monoclinic (H$_{3}$O)$_{3}$Cd$_{3}$(HCl)$_{3}$I$_{6}$ClF$_{2}$ in Cm, No. 8 by r²SCAN+rVV10 => formation energy -0.94 eV/atom
orthorhombic CuZn$_{3}$AlSe$_{2}$S$_{3}$ in C222, No. 21 by HSE => volume 20.7 A^3/atom
orthorhombic ScIrMo$_{6}$O$_{16}$ in Immm, No. 71 by r²SCAN+U => compression modulus 240 GPa
triclinic PtIrSe$_{2}$IF in P$\bar{1}$, No. 2 by rev-vdW-DF2 => magnetic moment 0.00 μ_B/atom
orthorhombic KZr$_{16}$Ge$_{16}$Sb$_{8}$Te$_{8}$ in Cmmm, No. 65, NSP calculation by r²SCAN+rVV10 => volume 23.9 A^3/atom
ZrWSi in Pnma, (001) surface by r²SCAN => workfunction 4.15 eV
triclinic Ba$_{24}$MgZr$_{5}$O$_{36}$ in P$\bar{1}$, No. 2 by r²SCAN0 (remark: the magnetic order is undecided) => highest magnetic moment on any atom 0.80 μB, net magnetization 0.02 T
orthorhombic NaHf$_{2}$N$_{3}$ in Fddd, No. 70 by r²SCAN => compression modulus 183 GPa
monoclinic Ca$_{2}$MgMoO$_{6}$ in P2$_{1}$/c, No. 14 by GGA-PBEsol => magnetic moment 0.00 μ_B/atom
orthorhombic Ga$_{2}$Al$_{2}$GeSb$_{2}$Te in P2$_{1}$2$_{1}$2, No. 18 by r²SCAN+rVV10 => compression modulus 56 GPa
monoclinic YZr$_{11}$N$_{16}$ in Pm, No. 6, hydrogen interstitial by r²SCAN => binding energy of a single interstitial H atom 1.19 eV, effective volume of one added hydrogen atom 2.6 Å^3, total magnetic moment of the cell with one extra H atom relative to the pristine cell 0.00 μB
orthorhombic Zr$_{2}$Fe$_{2}$GeSi in Pmn2$_{1}$, No. 31 by r²SCAN => compression modulus 144 GPa
hexagonal NaTaSe$_{2}$ in P$\bar{6}$m2, No. 187 by r²SCAN+rVV10 => volume 20.1 A^3/atom
rhombohedral (CS$_{2}$)(S$_{12}$) in R$\bar{3}$m, No. 166, (10$\bar{1}$4) facet by r²SCAN+rVV10 => surface energy per unit area 0.13 J m⁻²
rhombohedral Li$_{2}$TaVO$_{6}$ in R3, No. 146 by r²SCAN+rVV10 => magnetic moment 0.00 μ_B/atom
(001) orthorhombic Sc$_{4}$Se$_{3}$SCl$_{4}$ surface in Cmm2, No. 35 by r²SCAN+D4 => surface energy per unit area 0.10 J m⁻²
tetragonal nickel ferrite in P4$_{1}$22, No. 91 by r²SCAN => volume 10.2 A^3/atom
rhombohedral Ga$_{2}$TeSe in R3m, No. 160 by r²SCAN => formation energy -0.54 eV/atom
tetragonal lithium orthovanadate in I$\bar{4}$2m, No. 121 by DD-RSH-CAM => calculated VBM–CBM gap 8.19 eV [measured: Li3VO4 (Pmn21): optical gap = 3.87 eV (single crystal, UV-visible transmission edge)]
YCuTh2O5Se in P4/nmm by r²SCAN => calculated VBM–CBM gap 1.84 eV
rhombohedral Mn$_{2}$Co$_{3}$Sb$_{2}$ in R3m, No. 160 by r²SCAN => highest magnetic moment on any atom 3.65 μB, net magnetization 1.04 T, Fermi-level spin polarization magnitude 72 %, ferromagnetic stabilization energy relative to the lowest competing magnetic order 22 meV per magnetic atom [measured: Co1.5MnSb (alloy, L2_1/C1_b): saturation moment per atom = 1.4 μB]
La4V3O12(PO4) in P1 by HSE => calculated VBM–CBM gap 5.06 eV
orthorhombic BeCN$_{2}$ in Cmc2$_{1}$, No. 36, hydrogen interstitial by a hydrogen-like model (on r²SCAN's band mass) (remark: a hydrogen-like estimate) => defect donor level below the conduction band edge 0.13 eV, deepest defect transition level, from the nearer of the VBM and CBM 0.13 eV
hexagonal NaPt$_{2}$Cu$_{3}$ in P6/mmm, No. 191 by r²SCAN => ρ 10.87 g cm⁻³, signed distance to the hull of all other phases (positive above) 125 meV per atom, E$_{coh}$ per atom 4.13 eV/atom, density of states at the Fermi energy 0.39 per eV per atom